{"formula": "Tl2TeBr6", "sg": "#128", "xc": "vdW-DF2", "formation enthalpy [eV per atom]": -0.68}
{"formula": "MnB4 (manganese tetraboride)", "sg": "#14", "xc": "r²SCAN+D3", "C33 [GPa]": 547, "C44 [GPa]": 261, "C66 [GPa]": 251}
{"formula": "Hg3Se2Br2", "sg": "#12", "xc": "LAK", "a-axis lattice constant [Å]": 18.369, "cell length b [Å]": 9.744, "cell length c [Å]": 9.969, "beta [°]": 90.51, "observed": "a = 17.529, b = 9.408, c = 9.775 Å (on the paper's own axes)"}
{"formula": "cuprostibite (dicopper antimonide)", "xc": "revPBE", "a-axis lattice constant [Å]": 4.069, "cell length c [Å]": 6.178, "observed": "a = 3.99, c = 6.09 Å (Cu2Sb type)"}
{"formula": "alpha-AgGaO2", "sg": "R-3m", "xc": "r²SCAN, at 300 K with vibrations", "volume per atom [A^3/atom]": 12.1, "observed": "AgGaO2 (Pna21): volume 13.59 Å³/atom (293 K, diffraction)"}
{"formula": "CrP4 (chromium tetraphosphide)", "sg": "#15", "xc": "r²SCAN+D4", "site-resolved spin magnetic moment of Cr [μB]": 1.40}
{"formula": "tetragonal γ-lithium aluminate", "xc": "RPBE", "volume per atom [A^3/atom]": 11.1, "observed": "volume 10.43 Å³/atom (345 K, diffraction)"}
{"formula": "B1 calcium selenide", "xc": "r²SCAN+D4", "bulk elastic modulus [GPa]": 53, "observed": "bulk modulus 52 GPa (298 K, isothermal)"}
{"formula": "AuCu3-type TmPt3", "xc": "revTPSS", "volume per atom [A^3/atom]": 16.4, "observed": "volume 16.48 Å³/atom (diffraction)"}
{"formula": "NaSmP2S6", "sg": "#14", "case": "r2SCAN-optimized structure", "xc": "DD-RSH-CAM", "remark": "4f levels left out", "calculated band-gap energy [eV]": 4.40}
{"formula": "spinel zinc ferrite", "sg": "#227", "xc": "LAK", "remark": "in its own antiferromagnetic order", "net spin moment [μ_B/atom]": 0.00}
{"formula": "SmCrO3 (samarium chromite)", "sg": "#62", "xc": "PBE0", "remark": "in its own antiferromagnetic order; 4f moments left out", "net spin moment [μ_B/atom]": 0.00}
{"formula": "Tl2Cu2SnS4", "sg": "#72", "xc": "RPBE", "a-axis lattice constant [Å]": 5.404, "cell length b [Å]": 12.005, "cell length c [Å]": 14.111, "observed": "a = 5.379, b = 11.268, c = 13.413 Å (175 K, diffraction, on the paper's own axes)"}
{"formula": "CaWO4 (calcium tungstate)", "sg": "#88", "xc": "PBEsol, at 300 K with vibrations, on the crystal relaxed again in that", "volume per atom [A^3/atom]": 13.0, "observed": "volume 13.04 Å³/atom (298 K, diffraction)"}
{"formula": "CeCu2Si2", "sg": "#139", "xc": "rVV10", "net spin moment [μ_B/atom]": 0.00}
{"formula": "Pd (palladium)", "xc": "SCAN", "volume per atom [A^3/atom]": 14.8, "observed": "volume 14.71 Å³/atom (diffraction)"}
{"formula": "PrNi5", "sg": "#191", "xc": "optB88-vdW", "remark": "4f moments left out", "site-resolved spin magnetic moment of Ni [μB]": 0.35}
{"formula": "Ag4V2O7 (silver pyrovanadate)", "sg": "#61", "xc": "r²SCAN+rVV10", "a-axis lattice constant [Å]": 10.867, "cell length b [Å]": 13.582, "cell length c [Å]": 18.533}
{"formula": "Ti3SiC2", "sg": "P63/mmc", "xc": "BLYP", "bulk elastic modulus [GPa]": 166, "observed": "bulk modulus 187 GPa (polycrystal)"}
{"formula": "CsCl-type thallium chloride", "xc": "revTPSS", "formation enthalpy [eV per atom]": -0.97, "observed": "formation enthalpy -49.37 kcal/mol (298 K)"}
{"formula": "RuGa2", "sg": "#70", "xc": "DFT-r2SCAN", "formation enthalpy [eV per atom]": -0.44, "observed": "formation enthalpy -123 kJ/mol (powder, high-temperature direct synthesis calorimetry)"}
{"formula": "Ba2V4Te3O18", "sg": "#15", "xc": "r²SCAN+D3", "a-axis lattice constant [Å]": 19.750, "cell length b [Å]": 5.581, "cell length c [Å]": 14.756, "beta [°]": 98.99}
{"formula": "LaV2Al20", "sg": "#227", "xc": "vdW-DF-cx", "net spin moment [μ_B/atom]": 0.00}
{"formula": "BiMg2VO6", "sg": "Pnma", "xc": "revPBE+D3", "ε_s": 13.2}